[PET-OMAD-S (machine-learned potential)] AlAsIn₂P₂ (I4̄m2) (remark: without LO-TO splitting): top optical phonon = 393 cm⁻¹
[DFT (r2SCAN)] intermetallic NbMo (P2₁/m): bulk modulus = 222 GPa
[AM05] fcc Ca (Fm3̄m), (111) in-plane biaxial strain of +2%, no out-of-plane cell relaxation: resistivity times mean free path, ρλ (along c) = 12.46 10⁻¹⁶ Ω m²
[DFT (PBEsol)] ordered AlAs₀.₅Sb₀.₅ (P4̄m2), uniaxial strain ∥ [001]: +1.2% (remark: without LO-TO splitting): top optical phonon = 356 cm⁻¹
[PBE+D3] Mg3ZnSe4 (Cm): energy of formation = -1.12 eV per atom
[DFT (PBEsol)] Sn₃WO₈ (tin tungsten oxide) (Immm) (remark: doubtful: the cell and its end members may not have kept one structure): energy of mixing from SnO2 and WO2 in the P42/mnm structure = 54.86 meV/atom
[DFT (PBEsol)] fluorite-type CoSi₂, uniaxial strain ∥ [001]: -2%: resistivity at 300 K = 9.1 μΩ cm [measured: unstrained CoSi2 (Fm-3m): resistivity = 15 μΩ cm (single crystal, 298 K, high residual resistivity from defects)]
[PBE+rVV10L] GaP (gallium phosphide), (001) plane strained biaxially by -0.75%: mean electron mass = 0.32 electron masses [measured: GaP (F-43m): electron mass = 0.25 m_e (n-type, cyclotron mass, B along [100], pulsed-field cyclotron resonance)]
[DFT (PBEsol)] intermetallic AgCu₂Al (P3̄m1): bulk modulus = 130 GPa
[PET-OMat-S (machine-learned potential)] SiTi3N2 (Amm2) (remark: without LO-TO splitting): top optical phonon = 662 cm⁻¹
[MACE-MPA-0 (machine-learned potential)] W, (111) plane strained biaxially by +1%: energy relative to the unstrained cell = 5.435 meV/atom, mean in-plane stress, positive in tension = 5.347 GPa
[DFT (r2SCAN)] CGeMoW (P3m1): density of states within about 0.2 eV of the Fermi level = 0.335 states/eV per atom, mean Fermi velocity = 4.733 10⁵ m/s, Drude plasma energy (mean over directions) = 4.033 eV, Drude plasma energy (in the basal plane) = 3.397 eV, Drude plasma energy (along c) = 5.072 eV, resistivity times mean free path, ρλ (mean over directions) = 15.99 10⁻¹⁶ Ω m²
[DFT (PBE)] GaSb (gallium antimonide) (remark: doubtful: so small a gap may close between the k-points): theoretical band gap = 0.05 eV [measured: band gap = 0.81 eV (zincblende, 4 K)]
[DFT (PBEsol)] tetragonal LaO₄V (I4₁/amd): density = 4.705 g/cm³, mean distance to the nearest neighbour = 1.837 Å, lattice constant a = 7.429 Å, lattice constant c = 6.493 Å, mean distance from La to its 8 nearest neighbours = 2.489 Å [measured: a = 7.457, c = 6.548 Å (powder)]
[DFT (PBEsol)] Si, under an applied pressure of 2 GPa: bulk modulus = 102 GPa [measured: Si (Fd-3m) at ambient pressure: bulk modulus = 99 GPa (experimental reference value)]
[PET-OMat-S (machine-learned potential)] rock-salt NZr, (001) plane strained biaxially by -2.25%: lowest optical phonon at the zone centre (negative if imaginary) = 437.9 cm⁻¹